Computed values

[DFT-PBE] Hf3ZrO8 [I-42m]: volume = 11.4 Å³ per atom
[rev-vdW-DF2] ZrSi4C3Ge2 [P3m1, #156]: volume = 14.3 Å³ per atom
[DFT-PBEsol] YTaAg3Ga3 [P-4m2]: volume = 17.9 Å³ per atom
[DFT-r2SCAN] A15 niobium-germanium, biaxial ε_∥ = +1%, (110) plane: volume = 17.2 Å³ per atom [observed: unstrained Nb3Ge (Pm-3n): volume 17.25 Å³/atom (diffraction)]
[DFT (LDA)] ordered Ga0.5Al0.5Sb [P3m1, #156]: volume = 28.1 Å³ per atom
[PET-MAD-S 1.6 (machine-learned potential)] TiMoRu6 [P-6m2, #187], biaxial ε_∥ = +1.6%, (11-20) plane: volume = 14.2 Å³ per atom
[DFT-r2SCAN] InGa3Sb4 [Amm2], at 4 GPa: volume = 28.4 Å³ per atom
[DFT-PBE] Ni3Zn3Sn2 [Pmm2, #25], uniaxial strain ∥ [001]: +1%: volume = 15.2 Å³ per atom
[DFT-PBE] ordered Ga0.5Al0.5N [Cm, #8]: volume = 11.2 Å³ per atom
[DFT-PBEsol] ordered Ga0.5Al0.5BN2 [P1, #1], P1 configuration, 58% heteroatomic pairs: volume = 8.9 Å³ per atom
[DFT-PBE] antiferrodistortive strontium titanate: volume = 12.2 Å³ per atom [observed: volume 11.84 Å³/atom (diffraction)]
[DFT-PBEsol] D022 TaGa3: volume = 15.5 Å³ per atom [observed: volume 16.05 Å³/atom (diffraction)]